Calculated properties

| formula | space group | case | functional | remark | result | measured |
|---|---|---|---|---|---|---|
| NbWZr | Imma | - | HSE06 | - | calculated energy band gap 0.00 eV | - |
| calcium stannate (CaSnO3) | Imma | - | r2SCAN+rVV10 | doubtful: it includes the strain energy of another functional's geometry | relative energy E_rel (reference: R-3 structure) 10.04 meV atom⁻¹ | - |
| nickel ditelluride (NiTe2) | Pnnm | - | OFR2 | - | calculated energy band gap 0.00 eV | NiTe2 (P-3m1): band gap = 0 eV (a metal, no gap) |
| Ca4F4SSe | Cmmm | - | HSE06 | - | crystal density 3.361 g/cm^3; mean NN distance 2.477 angstrom; lattice constant a 5.308 angstrom; b-axis length 12.18 angstrom; unit-cell edge length c 5.309 angstrom; mean bond length at the Se site for 20-fold coordination 3.442 angstrom | - |
| In6O12W | R-3 | -1.5% isotropic strain within the (0001) plane | B3LYP | - | calculated energy band gap 4.12 eV | - |
| Cd2Zn2S3Te | P3m1 | - | PET-OMAD-S (machine-learned potential) | without LO-TO splitting | highest Γ-point phonon frequency 320 cm-1 | - |
| Sr3AlIn2 | P4/mmm | - | PET-OMat-S (machine-learned potential) | - | heat of formation -0.32 eV/atom | - |
| Ga3Sc4Si5 | Cm | - | PET-OMAD-S (machine-learned potential) | - | G_VRH 48.45 GPa; polycrystalline Young's modulus (Hill) 121.7 GPa; highest Γ-point phonon frequency of the simulation cell 345.6 cm-1; energy relative to the composition-weighted average of ScSi2 and ScGa2 in their Cmcm forms 36.37 meV atom⁻¹; VRH Poisson's ratio 0.256; longitudinal sound speed in the polycrystalline material 5.817 km s⁻¹ | - |
| wolframite-type scandium tantalate | - | +0.75% isotropic strain within the (010) plane | HSE06 | - | volume 11.7 Å³ per atom | - |
| platinum (Pt) | Fm-3m | - | SOGGA | - | average DOS within approximately ±0.2 eV of the Fermi level 1.735 states/eV per atom; average Fermi velocity 4.453 10⁵ m/s; ħω_p (directional average) 9.034 eV; directionally averaged resistivity–mean free path product 3.404 10⁻¹⁶ Ω m² | plasma energy = 5.15 eV (fcc, optical) |
| SeTe5Zn6 | Cm | - | HISS | - | CBM effective mass 0.16 m0 | - |
| CaGeIn4Se8 | R3m | at the lattice parameters of CaGeIn4S8 | HSE06 | doubtful: a control may not isolate what it is meant to, or may not be quite as described | calculated smallest direct gap 1.079 eV | - |